Calculated properties

Calculations on the (010) surface of Ba3Ag2Sn2 in C2/m (12.4 Å film) with DFT-r2SCAN yield an electronic density of states near the Fermi level (within about 0.2 eV) of 0.532 states/eV per atom.
Calculations on Cs2As2P in Fmmm with DFT-r2SCAN yield an effective mass of electrons of 0.58 m_e.
With DD-PBE0, we obtain for a Pt-on-Ti substitution (PtTi) in tetragonal strontium titanium trioxide in I4/mcm (1-in-8 replacement) a calculated widest DOS gap near the Fermi level EF of 3.357 eV and a calculated E_gap (HOMO-LUMO) of 3.357 eV. In the lab, SrTiO3 (perovskite, I4/mcm) shows a band gap of 3.25 eV (single crystal, 8 K, time-gated photoluminescence).
With DFT-PBEsol, we obtain for a S-on-O substitution (SO) in rhombohedral Zr₃O in R3̄c (1-in-8 replacement) a substitutional energy of 3.04 eV.
Calculations on tetragonal BaNiRuGe₂ (100) in I4̄m2 (slab thickness = 8.1 Å) with DFT-PBEsol yield a work function φ of 3.53 eV.
Calculations on a two-dimensional (2D) nanosheet of tetragonal RuS (ruthenium monosulfide) in P4/nmm (4-layer) with optB88-vdW yield a work function φ of 4.97 eV.
With DFT-r2SCAN, we obtain for Hf5ZrC2P2 in Amm2 an electronic density of states near the Fermi level (within about 0.4 eV) of 0.348 states/eV per atom and an enthalpy of mixing ΔH_mix from the Cmcm end members Zr₃CP and Hf₃CP of 6.789 meV atom⁻¹.
With DFT-PBEsol, we obtain for orthorhombic HfV₂Ta₆C₆ in Immm an electronic density of states near the Fermi level (within about 0.4 eV) of 0.469 states/eV per atom and an enthalpy of mixing ΔH_mix from the Immm end members HfTa₂C₂ and VTa₂C₂ of 37.62 meV atom⁻¹.
With SOGGA, we obtain for monoclinic MoWSb₃ in Cm an atomic volume of 20.4 Å³/atom.
Calculations on orthorhombic CdZn₄SeTe₄ in Imm2 with DFT-PBEsol (remark: without LO-TO splitting) yield a top zone-centre optical mode of 214 1/cm.
With DFT (LDA), we obtain for the (001) surface of TaV2N in C2/m (5.6 Å film) (remark: doubtful) a work function φ of 3.79 eV.
With r2SCAN+D3(BJ), we obtain for monoclinic NaLiZnO₂ in C2/m an E_form of -1.74 eV per atom.
Calculations on a neutral missing Ag atom (VAg) (site 4 of 5) in tetragonal Ag₅Cu₄ in I4mm (36-atom supercell) with DFT-PBEsol (remark: doubtful: it relaxed to a cell whose proportions differ from the given one's by over 8%) yield an electronic density of states near the Fermi level (within about 0.4 eV) of 0.298 states/eV per atom.
Calculations on tetragonal Rb₄KF₅ in I4/m with SevenNet-0 (machine-learned potential) (remark: without LO-TO splitting) yield a top zone-centre optical mode of 187 1/cm.
With MGGAC, we obtain for Ir substituting for W in WO3 in P4/nmm (1 in 8) a net μ_spin per cell of 3 Bohr magnetons and a maximum site-projected spin moment of 1.303 Bohr magnetons.
With DFT-r2SCAN, we obtain for tetragonal Ni₂Cu (001) in I4₁/amd (slab thickness = 5.2 Å) a γ_surf of 2.15 J/m^2.